Computed values

Pb2FeTaO6 (P4/mmm), on the lattice of Ba2FeTaO6 by PBE → magnetic moment 0.43 μB per atom
Ti5FeSn2 (Amm2), at 15 GPa by PBEsol → magnetic moment 0.09 μB per atom
HfVSSe3, sheet by PBE → magnetic moment 0.19 μB per atom
Fe-Ni compound Fe3Ni2 (C2/m, no. 12), uniaxial strain ε = -2.25% along [001] by r²SCAN → magnetic moment 1.95 μB per atom; vs observed: unstrained Fe0.6Ni0.4 (alloy, Fm-3m): saturation moment per atom 1.8 μB (experimental value quoted from Swartzendruber et al.)